First-principles data

Task: estimate the rev-vdW-DF2 result for AlB4N3As2 (space group Cm, monoclinic) (pressure: 2 GPa).
Answer: atomic volume 12.5 Å³/atom

Q: What does PET-OMat-S (machine-learned potential) give for Zn2SSe (space group P-4m2) (+0.75% biaxial strain in the (110) plane)?
A: The atomic volume is 22.0 Å³/atom.

Q: What does PBE+D3(BJ) give for InGaN2 (space group P-4m2)?
A: The atomic volume is 13.5 Å³/atom.

Task: estimate the GFN1-xTB (tight binding) result for SnSi5C4Ge2 (space group P3m1, trigonal) (+2.4% uniaxial deformation along [1-100]).
Answer: atomic volume 15.2 Å³/atom

Task: estimate the DFT (PBEsol) result for intermetallic MnFeCoPd (space group P4mm, tetragonal).
Answer: atomic volume 12.1 Å³/atom

Q: What does PET-OMat-S (machine-learned potential) give for La-4310 (La4Ni3O10) (space group I4/mmm, tetragonal)?
A: The atomic volume is 12.4 Å³/atom.
As measured, La4Ni3O10 (Cmce) has a volume of 12.16 Å³/atom (diffraction).

Task: estimate the rev-vdW-DF2 result for RuBiCl (ruthenium bismuth chloride) (space group P3m1, trigonal).
Answer: atomic volume 23.2 Å³/atom

Task: estimate the WC result for fluorite-type cobalt disilicide.
Answer: atomic volume 12.7 Å³/atom
When CoSi2 (Fm-3m) is measured, the volume is 12.87 Å³/atom (diffraction).